Calculated properties

crystal  space group  system  theory  result  observed
hexagonal SnSe  No. 194  -  DFT-PBEsol  volume 27 Å³/atom  SnSe (Fm-3m): volume = 27.27 Å³/atom (diffraction)
orthorhombic Y$_{2}$Ni$_{2}$Zn  No. 71  shear strain of +1.5% between the [100] and [010] directions  DFT-HSE06  calculated band gap 0.0 eV  -
CuAuInAlTe4  I-4  +1.6% biaxial strain in the (110) plane  r2SCAN+rVV10+SOC  energy relative to the unstrained cell 4.386 meV/atom; mean in-plane stress, positive in tension 1.472 GPa  -
Al₃Co₂Ce  P6/mmm  -  LDA+SOC  magnetic moment 0.0 μB/atom  -